Li2Si2O5 (Ccc2): calculated and measured properties

### Formation energy
| source | value | notes |
|---|---|---|
| lab | -2560 kJ/mol, or -2.948 eV/atom | formation enthalpy, powder, 298.15 K, hydrofluoric acid solution calorimetry |
| lab | -602.5 kcal/mol, or -2.903 eV/atom | formation enthalpy, 298 K, crystalline, from the elements |
| r²SCAN+U+rVV10 | -2.891 eV/atom | calculated |
| DFT-LDA | -2.962 eV/atom | calculated |
| SevenNet-l3i5 (machine-learned potential) | -2.628 eV/atom | calculated |
| GGA-PBE | -2.622 eV/atom | calculated |
| HSE | -2.738 eV/atom | calculated |
| r²SCAN+rVV10 | -2.861 eV/atom | calculated |
| SevenNet-0+D3(BJ) (machine-learned potential) | -2.711 eV/atom | calculated |
| GGA-PBEsol | -2.71 eV/atom | calculated |
| r²SCAN | -2.833 eV/atom | calculated |

### Volume
| source | value | notes |
|---|---|---|
| lab | 11.23 Å³/atom | 293 K, diffraction |
| PET-MAD-S 1.6 (machine-learned potential) | 11.25 Å³/atom | calculated |
| r²SCAN | 11.28 Å³/atom | calculated |
| SevenNet-0+D3(BJ) (machine-learned potential) | 11.35 Å³/atom | calculated |
| r²SCAN+rVV10 | 11.16 Å³/atom | calculated |
| GGA-PBE | 11.68 Å³/atom | calculated |
| rigid-ion Morse (force field) | 11.55 Å³/atom | calculated |
| GGA-PBEsol | 11.41 Å³/atom | calculated |
| SevenNet-l3i5 (machine-learned potential) | 11.75 Å³/atom | calculated |
| r²SCAN+U+rVV10 | 11.16 Å³/atom | calculated |
| DFT-LDA | 11 Å³/atom | calculated |
| HSE | 11.34 Å³/atom | calculated |

### Young's modulus
| source | value | notes |
|---|---|---|
| lab | 122 GPa | polycrystal, 295 K, ultrasonic resonance |
| r²SCAN+rVV10 | 130 GPa | calculated |
| r²SCAN | 130 GPa | calculated |